First-principles data

Formula, Symmetry, System, Theory, Atomic volume [A^3/atom], experiment
tetragonal Al5Ti2W, #123, -, PBEsol, 15, -
AlB2-type ZrB2, P6/mmm, -, r2SCAN, 10, volume 10.18 Å³/atom (diffraction)
NiWMoAl, F-43m, -, LDA, 14, -
cubic CdY, #221, -, PET-OMAD-S (machine-learned potential), 25, volume 25.72 Å³/atom (diffraction)
hcp elemental rubidium, -, -, r2SCAN, 95, "Rb (Im-3m): volume 88.14 Å³/atom (77 K, diffraction)"
trigonal AlGa2N3, #156, -, AM05, 11, -
tetragonal Al5CuTa2, #123, -, PET-OMAD-S (machine-learned potential), 15, -
columbium, -, at p = 10 GPa, r2SCAN, 17, Nb (Im-3m) at ambient pressure: volume 18.56 Å³/atom (diffraction)
tetragonal ordered Ga0.5In0.5As, #115, -, GFN1-xTB (tight binding), 25, -
2H-SiC, P63mc, started as wurtzite, r2SCAN, 10, volume 10.34 Å³/atom (diffraction)
double perovskite barium magnesium tungstate, -, -, r2SCAN, 13, volume 13.35 Å³/atom (diffraction)
LaAg3B2, P6/mmm, -, PET-MAD-S 1.6 (machine-learned potential), 16, -
α-elemental tin, -, -, r2SCAN, 35, volume 34.19 Å³/atom (diffraction)
rhombohedral magnesium carbodiimide, #166, ε_biax = +1.2% in the (0001) plane, PBEsol, 11, -
trigonal CV2, #164, -, LDA, 10, CV2 (Pbcn): volume 10.99 Å³/atom (diffraction)
NaCl-type barium monoselenide, -, ε_biax = -1% in the (001) plane, r2SCAN+D4, 36, unstrained BaSe (Fm-3m): volume 35.94 Å³/atom (diffraction)
rock-salt BaS, Fm-3m, +2.4% biaxial strain in the (001) plane, PBE, 34, unstrained BaS (Fm-3m): volume 32.58 Å³/atom (diffraction)
trigonal Al3Pt2, #164, at p = 5 GPa, r2SCAN, 15, -
B2 AgMg, -, -, LAK, 19, volume 17.64 Å³/atom (diffraction)
rock-salt hafnium(IV) carbide, -, -, PBEsol, 12, -
O3-NaO2Sc, -, ε_biax = +1% in the (0001) plane, PW91, 12, unstrained NaO2Sc (R-3m): volume 11.77 Å³/atom (diffraction)
tetragonal potassium tetrafluoroaurate(III), #140, -, PET-OMAD-S (machine-learned potential), 17, volume 17.01 Å³/atom (diffraction)
Ruddlesden-Popper dibarium stannate, #139, at p = 1.5 GPa, PBEsol, 16, Ba2SnO4 (I4/mmm) at ambient pressure: volume 16.17 Å³/atom (diffraction)
antifluorite dipotassium hexachloroplatinate, -, -, PET-MAD-S 1.6 (machine-learned potential), 26, "volume 25.28 Å³/atom (120 K, diffraction)"